Relaxed structures from a DFT study of Mg on Ba's site in BaTiO3 (R3m)

They can include metastable forms and reference structures, such as a clean host or a free molecule. Learned potentials proposed many of the starting structures, and made any amorphous part.

A periodic cell (Ba11MgO36Ti12, charge +1, net moment 1 μB), relaxed in DD-RSH-CAM with forces of up to 0.12 eV/Å left:
60
Lattice="-5.6797 6.5584 -4.6628 2.8399 8.198 4.6628 5.6797 6.5584 -4.6628" pbc="T T T"
Ba -0.014 9.831 -6.982
O 2.865 9.742 -6.852
O -2.805 9.822 -6.916
O 1.447 12.294 -6.93
O 0.031 14.745 -6.886
O 1.443 17.254 -6.884
O -1.349 12.319 -6.837
Ti 0.05 13.113 -6.043
Ba -2.812 11.462 -4.672
Ba 2.868 11.475 -4.666
O -2.744 6.577 -4.554
O 4.32 9.009 -4.56
O -4.229 9.062 -4.596
O 0.061 11.432 -4.551
O 1.452 13.974 -4.568
O 4.19 13.961 -4.559
O 2.81 16.391 -4.559
O 1.504 18.992 -4.561
O 2.97 6.48 -4.542
O 1.434 9.006 -4.544
O -1.323 9.077 -4.509
Ti 5.711 9.716 -3.673
Ti 0.053 9.869 -3.62
Ti 2.783 14.769 -3.616
Ti -2.707 5.114 -3.509
Ba -2.812 8.242 -2.353
Ba 2.89 8.174 -2.354
Ba 5.541 13.033 -2.421
O -1.393 5.745 -2.259
Ba -0.031 13.143 -2.345
O 1.421 5.75 -2.246
O 0.017 8.112 -2.185
O 1.411 10.647 -2.207
O 4.153 10.671 -2.185
O -1.475 10.756 -2.163
O 2.796 13.051 -2.208
O -1.359 15.616 -2.236
O 1.388 15.603 -2.233
O 4.307 15.583 -2.21
Ti -2.925 11.447 -1.264
Ti 2.777 11.438 -1.289
Ti -0.053 16.358 -1.274
Ti 0.067 6.572 -1.244
Ti 5.649 16.411 -1.248
Mg 7.682 14.315 -0.61
Ba -0.014 9.802 0.025
Ba 5.632 9.814 -0.012
Ba 2.88 14.783 -0.045
O -0.006 4.834 0.096
O 1.407 7.359 0.108
O 4.168 7.411 0.146
O 2.773 9.791 0.149
O -1.38 12.343 0.121
O 1.288 12.322 0.12
O 4.333 12.328 0.138
Ti 2.809 8.178 1.072
Ti 5.646 13.072 1.126
Ba 2.823 11.434 2.335
O 1.423 8.948 2.547
O 2.776 6.621 2.551
